First-principles data

When AgLa (Cmcm) is calculated with HSE06 (remark: without LO-TO splitting), the highest zone-center phonon is 115 cm-1.
When Co3Ga2Ge (Cmmm) is calculated with MACE-MPA-0 (machine-learned potential) (remark: without LO-TO splitting), the highest zone-center phonon is 243 cm-1.
We ran PET-OMat-S (machine-learned potential) on Cd6Se7Zn (R3m) (remark: without LO-TO splitting) and found that its highest zone-center phonon is 208 cm-1.
When AsGa3P2 (I-4m2) (-3% isotropic strain within the (001) plane) is calculated with PET-OMat-S (machine-learned potential) (remark: without LO-TO splitting), the highest zone-center phonon is 370 cm-1.
We ran PET-OMat-S (machine-learned potential) on AgBiMg (C2/m) (remark: without LO-TO splitting) and found that its highest zone-center phonon is 228 cm-1.
We ran r2SCAN on GeNi2Sc2Si (P-6m2) (remark: without LO-TO splitting) and found that its highest zone-center phonon is 362 cm-1.
We ran PBEsol on FePtRhV (Pmmm) (+0.5% uniaxial strain parallel to [001]) (remark: doubtful; without LO-TO splitting) and found that its highest zone-center phonon is 230 cm-1.
When BaBiIO2 (I4mm) is calculated with HSE06 (remark: without LO-TO splitting), the highest zone-center phonon is 408 cm-1.
When Cd4ZnSe5 (I-4m2) is calculated with PET-OMat-S+D3(BJ) (machine-learned potential) (remark: without LO-TO splitting), the highest zone-center phonon is 210 cm-1.
When CuNbPt2 (Pmmm) (at the lattice parameters of WPt2Cu) is calculated with PET-OMat-S (machine-learned potential) (remark: without LO-TO splitting), the highest zone-center phonon is 230 cm-1.
When BN (boron nitride) (Fmm2) (at 0.5 GPa) is calculated with rev-vdW-DF2 (remark: without LO-TO splitting), the highest zone-center phonon is 1344 cm-1. Experimentally, BN (hexagonal, AA' stacking, P63/mmc) at ambient pressure has a highest zone-centre phonon of 1366 cm⁻¹ (Raman spectroscopy).
When GaGeV4 (P4/mmm) is calculated with HSE06 (remark: without LO-TO splitting), the highest zone-center phonon is 360 cm-1.
We ran r2SCAN on InRh3 (Pm-3m) (remark: without LO-TO splitting) and found that its highest zone-center phonon is 218 cm-1.
We ran PBEsol on ZnV2O6 (C2) (remark: without LO-TO splitting) and found that its highest zone-center phonon is 985 cm-1. Experiment gives ZnV2O6 (C2/m) a highest zone-centre phonon of 914 cm⁻¹ (powder, Raman).
We ran HSE06 on BiLi3Mg2O6 (C2/m) (remark: without LO-TO splitting) and found that its highest zone-center phonon is 609 cm-1.
When La4N2S3 (C2/c) (+3% uniaxial strain parallel to [010]) is calculated with PBEsol (remark: without LO-TO splitting), the highest zone-center phonon is 530 cm-1.